We ran r²SCAN on a CdCu₂GeS₃Se(010) slab [Cm, no. 8] and found that its surface energy is 0.60 J m⁻².
We ran HSE06 on K₂MgMo₂O₈·2H₂O [P-1, no. 2] and found that its calculated band gap is 5.93 eV.
When kagome CoSn (elements: metals) is calculated with PBEsol, the lowest formation energy of an A_B + B_A antisite defect pair is 4.19 eV.
We ran r2SCAN+rVV10 on La4O4S3 [Amm2] and found that its D_calc is 5.45 g/cm3, its formation energy ΔE_cp relative to the most competing phases is 3 meV per atom and its cohesive energy E_c is 6.60 eV/atom.
When an Au₂CdGeS₂Te₂(101) slab [C2, no. 5] is calculated with RPBE (remark: relaxed again to a c axis 13% longer than its try's), the H adsorption energy (RPBE) is -0.22 eV.
When Ag3Ge5P6 [I-43m] (face: (1 1 0)) is calculated with a search for surface states (r2SCAN) (remark: may differ on a face or cut of like energy), the calculated E_g(surface) is 0.00 eV.
When BGGS [P1, no. 1] is calculated with r2SCAN+rVV10, the shear modulus μ is 20 GPa and the elastic modulus (E) is 52 GPa.
When Hᵢ in Al₂B₂F₂O₆Sn [I4₁/amd, no. 141] is calculated with the study of a defect (r2SCAN, against HSE06's band edges), the E_form (mid-gap Fermi level, growth conditions favoring the defect) is 2.01 eV.
We ran r²SCAN on AcNaS₂ [R-3m, no. 166] (elements: metals) and found that its lowest formation energy of an A_B + B_A antisite defect pair is 0.60 eV.
When Al₅Ni₂Ta [I4/mmm, no. 139] (compare: mixture) is calculated with BEEF-vdW, the DFT formation energy E_form (BEEF-vdW) is -0.464 eV/atom, the BEEF-vdW ensemble spread in E_form is 0.044 eV/atom, the spread in the energy relative to the mixture of competing phases is 40 meV per atom and the proportion of ensemble members predicting it to be more stable than the competing-phase mixture is 19 %.
We ran r²SCAN on double perovskite AlCa₂O₆Ta and found that its ΔE_f is -3.37 eV/atom.
When the (20-21) surface of Rh3Sn2 [P-3m1] is calculated with r²SCAN, the electron work function is 4.41 eV.
We ran r²SCAN on Ir at infinite dilution in FeMn₃Si₄ [R3, no. 146] and found that its Ir solution enthalpy is -1.26 eV, its solution enthalpy ΔH_sol of Ir at the solid solubility limit is 0.27 eV and its V(cell with one Ir solute) − V(pristine cell) is 5.5 Å3.
We ran r2SCAN+D4 on tungsten telluride [Pmn2₁, no. 31] and found that its ΔE_f is -0.12 eV/atom. In the lab, WTe2 (Pmn21) shows a formation enthalpy of -0.131 eV/atom (single crystal, 298.15 K, fluorine combustion calorimetry).
We ran r²SCAN on Ag₂GeHgS₃Se [Cm, no. 8] and found that its ΔE_f is -0.28 eV/atom.
We ran r2SCAN+rVV10 on Ac₂I₂Pb [P-3m1, no. 164] and found that its magnetization M is 0.00 μB/atom.
We ran r2SCAN+rVV10 on S₂TeY₂ [Immm, no. 71] and found that its ΔE_f is -2.17 eV/atom.
When an As₅SSc₆(10-1) slab [C2/m, no. 12] is calculated with r²SCAN, the surface energy is 0.71 J m⁻².
When AuCu₁₂O₁₆P₃ [Cm, no. 8] is calculated with HSE06, the calculated band gap is 0.39 eV.
We ran r²SCAN on ScRu2 [P63/mmc] (remark: −2.75 eV on another face) and found that its adsorption energy E_ads of F at the r2SCAN level is -2.521 eV.
We ran HSE06 on V_S[0] in ordered Cd₀.₂₅Zn₀.₇₅S [P-43m, no. 215] (S-rich) and found that its formation energy E_f is 3.49 eV.
When Al₄MnPt₂ [P4/mmm, no. 123] is calculated with r²SCAN, the cell volume per atom is 15.4 Å3/atom.
When Ag2BeSiS4 [I-4] is calculated with HSE06, the calculated E_g (direct) is 3.53 eV, the D_calc is 4.12 g/cm3 and the formation energy ΔE_cp relative to the most competing phases is 0 meV per atom.
When Sc2PdGa8 [P4/mmm] is calculated with r²SCAN, the cell volume per atom is 17.1 Å3/atom.
When CdI2-type hafnium diselenide is calculated with r2SCAN+rVV10, the interlayer slip barrier per unit area is 2.48 meV/Å^2 and the interlayer sliding barrier (at the harder gap if there are two) is 2.48 meV/Å^2.
When BiRuO5 [P1] is calculated with r2SCAN+rVV10, the exfoliation energy is 16.46 meV/Å^2.
We ran r²SCAN on a GdKNaNbO₅(101) slab [P4/nmm, no. 129] and found that its IP is 4.24 eV.
When Co₅Fe₂Ni₅ [P4/mmm, no. 123] is calculated with r²SCAN, the mean formation energy of a set of vacancies is 1.68 eV.
When DyO₆RuSr₂ [C2/m, no. 12] is calculated with r2SCAN+rVV10, the electron effective mass is 0.91 mₑ.
When MgVO2 [I41/amd] is calculated with the spin-polarised Bethe-Salpeter equation (on G0W0's levels from HSE06), the lowest d-d exciton energy (BSE) is 1.44 eV.
When cobalt antimony sulfide [P2₁3, no. 198] is calculated with r2SCAN+rVV10, the calculated E_g (direct) is 0.99 eV. Experimentally, CoSbS (Pbca) has a band gap of 0.62 eV (single crystal, 10 K, absorption edge in optical conductivity).
When the (10-11) surface of MnCo5Ga4 [R-3m] is calculated with r²SCAN, the surface energy is 2.06 J m⁻².